Simulation summary

Nb<sub>2</sub>NiAl<sub>8</sub> in P4/mmm was studied in hybrid DFT (HSE06), where its elastic constant C<sub>33</sub> equals 204.1 GPa, its elastic constant C<sub>44</sub> equals 79.40 GPa, its Poisson's ratio (Voigt–Reuss–Hill average) equals 0.260, its longitudinal wave speed c<sub>L</sub> in a polycrystal equals 7.127 km s⁻¹, its polycrystalline transverse sound velocity equals 4.060 km s⁻¹ and its Debye characteristic temperature from elastic data equals 539.6 K.

Within MACE-MPA-0 (machine-learned potential), Zr<sub>4</sub>Au in I4/mmm is found to have a min. optical phonon freq. at Γ (imag. as negative) of 68.45 cm^-1.

MgV<sub>2</sub>S<sub>4</sub> in C2/m (on the lattice of MgV2Se4) was studied in PBEsol+DMFT, where its largest long-lived d-shell local moment in the paramagnetic state equals 1.674 μB, its largest instantaneous d-electron local moment equals 2.286 μB and its ratio of the quasiparticle effective mass to the band mass equals 3.516.

Within hybrid DFT (HSE06), Sr<sub>2</sub>CN<sub>2</sub>BrI in Cm (on the lattice of Ba2CN2BrI) is found to have a theoretical E<sub>g</sub> (direct) of 4.906 eV.

Within r2SCAN+SOC, Co3InN in Pm-3m is found to have an average DOS within approximately ±0.2 eV of the Fermi level of 0.341 states/eV per atom, a largest on-site spin moment of 1.103 μB and a max. abs. orbital moment on a single atom of 0.036 μB.

Within r2SCAN+D3(BJ), NbSnS<sub>2</sub>Se<sub>2</sub> in P-3m1 (-2.4% biaxial strain in the (0001) plane) is found to have a min. optical phonon freq. at Γ (imag. as negative) of 28.12 cm^-1.

CaIrCuZn in R3m was studied in DFT-PBEsol, where its Debye characteristic temperature from elastic data equals 250.7 K.

Within DFT-PBEsol, Ga<sub>5</sub>P<sub>2</sub>As<sub>2</sub>Sb in R3m is found to have an elastic constant C<sub>44</sub> of 36.99 GPa, a Poisson's ratio (Voigt–Reuss–Hill average) of 0.254, a H<sub>V</sub> (empirical estimate) of 6.098 GPa, a longitudinal wave speed c<sub>L</sub> in a polycrystal of 4.960 km s⁻¹, a polycrystalline transverse sound velocity of 2.847 km s⁻¹ and a Debye characteristic temperature from elastic data of 332.3 K.

Mo2Ru2CoIrSi6 in Fmm2 (+2.4% shear strain between [010] and [001]) was studied in DFT-PBEsol, where its min. optical phonon freq. at Γ (imag. as negative) equals 118.0 cm^-1.

NaBa<sub>4</sub>CuC<sub>2</sub>O<sub>10</sub> in I-42m (at 12 GPa) was studied in DFT (r2SCAN) (remark: without LO-TO splitting), where its highest phonon wavenumber at q = 0 (without LO–TO splitting) equals 1495 cm^-1.

SrPbSn<sub>2</sub>O<sub>6</sub> in R3 was studied in G0W0+BSE, where its BSE refractive index at 589 nm equals 2.130.

Within hybrid DFT (HSE06), Ba<sub>4</sub>ZnCd in Cmmm (-4.5% biaxial strain in the (001) plane) (remark: without LO-TO splitting) is found to have a highest phonon wavenumber at q = 0 (without LO–TO splitting) of 110 cm^-1.

Within r2SCAN+D3(BJ), Mg<sub>2</sub>PN<sub>3</sub> in Cmc2<sub>1</sub> (+0.5% uniaxial strain along [001]) is found to have a V/N of 10.7 Å3/atom. As measured, unstrained Mg2PN3 (Cmc21) has a volume of 10.87 Å³/atom (diffraction).

Rb2NaP in P63/mmc (-1.5% biaxial strain in the (0001) plane) was studied in DFT (r2SCAN), where its V/N equals 33.4 Å3/atom.

Ca<sub>2</sub>Rh<sub>3</sub>Pd in R-3m was studied in DFT (r2SCAN), where its min. optical phonon freq. at Γ (imag. as negative) equals 88.84 cm^-1.

Within WC, KNaZn<sub>2</sub>P<sub>2</sub> in P-3m1 is found to have a theoretical VBM–CBM gap of 0.99 eV.

InGaAl4P6 in P3m1 (-3% biaxial strain in the (0001) plane, other dimensions held) was studied in DFT (r2SCAN), where its strain energy equals 27.06 meV atom⁻¹ and its average in-plane stress (σ<sub>xx</sub> + σ<sub>yy</sub>)/2 (tensile > 0) equals -7.209 GPa.

CaSrF<sub>2</sub> in R-3m was studied in DFT-PBEsol, where its V/N equals 21.8 Å3/atom.

InGaAl2N4 in P-42m, #111 (under 5 GPa) was studied in DFT (r2SCAN) (remark: without LO-TO splitting), where its highest phonon wavenumber at q = 0 (without LO–TO splitting) equals 711 cm^-1.

Cd<sub>3</sub>Zn<sub>5</sub>S<sub>6</sub>Se<sub>2</sub> in P3m1 was studied in DFT (r2SCAN), where its theoretical VBM–CBM gap equals 1.32 eV.

In2AlAsSb2 in P3m1 was studied in DFT (r2SCAN), where its lattice constant a equals 4.437 Å, its c lattice constant equals 21.78 Å, its D<sub>calc</sub> equals 5.142 g cm⁻³, its mean nearest-neighbour distance equals 2.668 Å, its smallest first-neighbour distance of indium equals 2.650 Å and its maximum distance from In to its first-shell neighbors equals 2.836 Å.

LiYCu<sub>4</sub> in F-43m was studied in rSCAN, where its V/N equals 14.9 Å3/atom.

Within mBEEF, NbCo5 in P-62m (on the lattice of MnCo5) is found to have a net spin moment of 1.01 μ_B/atom.

Ca4NAsTe in Cmcm was studied in DFT-PBEsol, where its hole eff. mass (directional harmonic avg.) equals 0.273 m0, its Voigt–Reuss–Hill shear modulus equals 35.80 GPa, its modulus of elasticity (Hill average) equals 88.01 GPa, its Poisson's ratio (Voigt–Reuss–Hill average) equals 0.229 and its longitudinal wave speed c<sub>L</sub> in a polycrystal equals 5.225 km s⁻¹.

MgZnSe<sub>2</sub> in P-4m2 was studied in PET-OMAD-S (machine-learned potential), where its enthalpy of formation equals -0.93 eV per atom.

Within DFT (r2SCAN), YNiB2 in Amm2 (+1.5% uniaxial strain along [100]) is found to have an average DOS within approximately ±0.2 eV of the Fermi level of 0.556 states/eV per atom, a mean Fermi velocity ⟨v<sub>F</sub>⟩ of 2.842 10⁵ m/s, a strain energy of 1.676 meV atom⁻¹ and a uniaxial stress (tension positive) of 2.500 GPa.

Within r2SCAN+D3(BJ), GeSiC<sub>2</sub> in P-6m2 (-0.5% uniaxial strain along [11-20]) is found to have a strain energy of 0.546 meV atom⁻¹ and a uniaxial stress (tension positive) of -2.262 GPa.

Within hybrid DFT (HSE06), WAg<sub>2</sub>Cu in P4/mmm (remark: doubtful) is found to have a mean Fermi velocity ⟨v<sub>F</sub>⟩ of 5.805 10⁵ m/s.

Zn<sub>2</sub>SSe in P3m1 was studied in DFT (r2SCAN), where its lattice thermal conductivity at 300 K, averaged over x, y and z equals 16.86 W/mK, its lattice thermal conductivity perpendicular to the c axis at 300 K equals 17.50 W/mK, its lattice thermal conductivity parallel to c (300 K) equals 15.58 W/mK and its orientation-averaged phonon thermal conductivity at 300 K for isotopically pure material equals 17.76 W/mK.

beta-WB was studied in DFT (LDA), where its theoretical VBM–CBM gap equals 0.00 eV. In the lab, it shows a band gap of 0 eV (a metal, no gap).

GeC in P4<sub>2</sub>/mnm was studied in PET-MAD-S 1.6 (machine-learned potential), where its energy per atom referenced to the R3m structure equals 111.2 meV atom⁻¹.

MnRh<sub>2</sub>Ga in Fm-3m (+1.5% uniaxial strain along [001]) was studied in BEEF-vdW, where its average DOS within approximately ±0.2 eV of the Fermi level equals 0.691 states/eV per atom, its mean Fermi velocity ⟨v<sub>F</sub>⟩ equals 2.374 10⁵ m/s, its spin polarisation near the Fermi level equals 73.41 %, its largest on-site spin moment equals 3.571 μB, its strain energy equals 1.476 meV atom⁻¹ and its uniaxial stress (tension positive) equals 2.227 GPa.